Computed values

Formula	Space group	Functional	Maximum local spin moment [Bohr magnetons]	lab value
AlNi3	P-3m1	r2SCAN	0.791	AlNi3 (cubic Cu3Au type (L1_2), Pm-3m): ordered moment = 0.075 μB (for Ni, magnetisation)